With rVV10, we obtain for wurtzite zinc(II) sulfide (P63mc) a calculated band gap Eg of 1.81 eV. Measurements on it find a band gap of 3.91 eV (2H, 2 K, gap at Gamma).
Calculations on α-lithia with DFT-PBEsol yield an atomic volume of 8.0 Å³/atom. In the lab, it shows a volume of 8.19 Å³/atom (diffraction).
With DFT-r2SCAN, we obtain for rock salt lithium iodide a cohesion energy of 2.78 eV per atom. Measurements on LiI (Fm-3m) find a cohesive energy of 130 kcal/mol (heat of vaporization).
With DFT-PBE, we obtain for perovskite potassium cobalt trifluoride (Pm-3m) a static dielectric constant κ of 9.1. Measurements on KCoF3 (Pm-3m) find a static permittivity of 7.01 (infrared reflectivity fit).
With RPBE, we obtain for EuSe2 (I4/mcm) an atomic volume of 27.5 Å³/atom.
Calculations on CaFe4Sb12 skutterudite with optB88-vdW yield a site-resolved spin magnetic moment of Fe of 0.60 Bohr magnetons.
With DFT-PBEsol, we obtain for double perovskite barium zinc tungstate an atomic volume of 13.2 Å³/atom. In experiments on Ba2ZnWO6 (Fm-3m), the volume is 13.37 Å³/atom (diffraction).
With r2SCANh, we obtain for lead bromofluoride (PbBrF) (P4/nmm) an atomic volume of 22.4 Å³/atom. In the lab, it shows a volume of 22.10 Å³/atom (diffraction).
With r2SCANh, we obtain for cobalt monophosphide (CoP) (Pnma) an atomic volume of 11.1 Å³/atom. Measurements on it find a volume of 11.66 Å³/atom (diffraction).
With DFT (LDA), we obtain for β-pyrochlore CsO6Os2 a site-resolved spin magnetic moment of Os of 0.00 Bohr magnetons.
With rVV10, we obtain for CsTe3TmZn (Cmcm) an atomic volume of 36.0 Å³/atom. Experiment gives CsTe3TmZn (Cmcm) a volume of 34.86 Å³/atom (153 K, diffraction).
With PBE0, we obtain for cubic aluminium phosphide a TD of 566 K. Experiment gives it a Debye temperature of 687 K (300 K).